formula	symmetry	method	r2SCAN gap without the coupling [eV]	measured
C5H10BrN3O	P-1, #2	r2SCAN	2.78	-
sodium silver thorium telluride (Na2Ag2ThTe4)	C2/m, #12	r2SCAN	0.85	-
lanarkite-type dilead molybdate	-	r2SCAN	3.11	band gap = 4.25 eV (single crystal, optical absorption edge)
potassium mercury fluoride (KHgF2)	Pm, #6	r2SCAN	2.90	-
platinum(II) sulfate (PtSO4)	Ibam, #72	r2SCAN	1.64	-
potassium copper oxide (KCuO)	I4/mmm, #139	r2SCAN	1.60	-
Ba6 F1 Ge2 N1	P21/c, #14	r2SCAN	0.62	-
Ba2AgAs	R-3m	r2SCAN	0.85	-
CaZnSiO4	Cmcm	r2SCAN	3.69	-
rubidium gallium sulfide (RbGa3S5)	P21/c, #14	r2SCAN	3.17	-
barium strontium gallium oxide (BaSrGa4O8)	P-31m, #162	r2SCAN	3.49	-
Au2 Ge1 Te2	P21/c, #14	r2SCAN	0.44	-